First-principles data

Task: estimate the PBE result for the (110) surface plane of CoNiSi2 in P4/mmm (7.8 Å film).
Answer: work function 4.77 eV

Task: estimate the r2SCAN result for the (110) surface of SnGeSb2 in I-42d (8.6 Å film) (remark: doubtful: it includes the strain energy of another functional's geometry).
Answer: surface energy 0.30 J/m²

In experiments on HgIn2S4 (Fd-3m), the volume is 22.57 Å³/atom (diffraction).
Q: What does PBE+D3(BJ) give for HgIn2S4 in Fd-3m?
A: The volume is 23.5 Å³ per atom.

Task: estimate the LDA result for a W dopant on a Ta site (W_{Ta}) in HfTaC2 in R-3m (14.3% W).
Answer: density of states within about 0.4 eV of the Fermi level 0.286 states/eV per atom

Task: estimate the PBE result for the (11-20) surface of CSi3 in P3m1 (8.4 Å film).
Answer: electron affinity 4.45 eV

Task: estimate the PBEsol result for Pb substituting for Ge in a sheet of GeSe (1 in 16) (remark: doubtful).
Answer: ionization potential 4.27 eV

Q: What does PBEsol give for a neutral H interstitial (H_{i}) in fluorite-type LuH2 (24-atom cell, H-rich)?
A: The formation energy is -0.35 eV.

Q: What does r2SCAN give for Hf2TiS3Se3 in P3m1 (remark: doubtful: it includes the strain energy of another functional's geometry)?
A: The formation energy is -1.57 eV per atom.

Task: estimate the r2SCAN result for a neutral P interstitial (P_{i}) in Al3PAs2 in Cm (36-atom cell).
Answer: net spin moment of the cell 1 μB and largest spin moment on one atom 0.156 μB

Task: estimate the PBE result for the (100) surface plane of Mg4PdZn in C2/m (5.0 Å film).
Answer: surface energy 0.71 J/m²

Task: estimate the PBEsol result for the (100) surface of WMo in Cmmm (9.4 Å film).
Answer: work function 4.14 eV

Q: What does PBEsol give for the (100) surface plane of α-CdSO4 (13.0 Å film)?
A: The ionization potential is 7.65 eV.

In the lab, HfO2 (P21/c) shows a band gap of 5.7 eV (monoclinic).
Task: estimate the LDA result for monoclinic HfO2 in P21/c.
Answer: calculated band gap 3.92 eV

Q: What does PBEsol+D3 give for a (110) film of K (about 11 Å thick, with Pb for the outermost K)?
A: The work function is 4.33 eV.

Q: What does r2SCAN give for a Li dopant on a Na site (Li_{Na}) in NaNbS2 in P63/mmc (1 in 8)?
A: The lattice constant a is 3.408 Å, the lattice constant c is 14.00 Å, the mean distance from the doped site to its 6 nearest neighbours is 2.723 Å and the change in volume per atom is -1.110 %.

Q: What does PBE give for the (111) surface plane of L12 MnPt3 in Pm-3m (8.9 Å film) (remark: doubtful: it includes the strain energy of another functional's geometry)?
A: The surface energy is 1.54 J/m².

When BaFe2As2 (I4/mmm) is measured, the volume is 20.43 Å³/atom (293 K, diffraction).
Task: estimate the PET-OMat-S (machine-learned potential) result for tetragonal BaFe2As2 in I4/mmm.
Answer: volume 20.1 Å³ per atom

Task: estimate the PBEsol result for the (10-10) surface plane of silver subfluoride (Ag2F) (7.6 Å film).
Answer: surface energy 0.74 J/m²

Q: What does LAK give for the (110) surface of YSc4N5 in I4/m (10.2 Å film) (remark: doubtful: it includes the strain energy of another functional's geometry)?
A: The surface energy is 1.98 J/m².

Task: estimate the PBEsol result for a neutral vacancy on the Cd sublattice (V_{Cd}) in CdZnSSe in R3m (28-atom cell) (remark: doubtful: the moment doesn't fit the electron count, so bands are partly filled on this k-mesh).
Answer: net spin moment of the cell 0.587 μB and largest spin moment on one atom 0.086 μB

Q: What does LDA give for the (11-20) surface plane of GaAlNAs in P3m1 (7.1 Å film)?
A: The calculated band gap is 0.85 eV.

Task: estimate the PBE result for the (110) surface plane of GeSe2 in I-42d (10.7 Å film).
Answer: ionization potential 6.12 eV

Task: estimate the r2SCAN result for a 2D sheet of MoReS4 in Pmma (2 layers).
Answer: work function 4.55 eV

Q: What does MACE-MPA-0 (machine-learned potential) give for a neutral Ge interstitial in Si6Ge5Sn in P3m1 (36-atom cell, from the pure elements)?
A: The formation energy is 2.03 eV.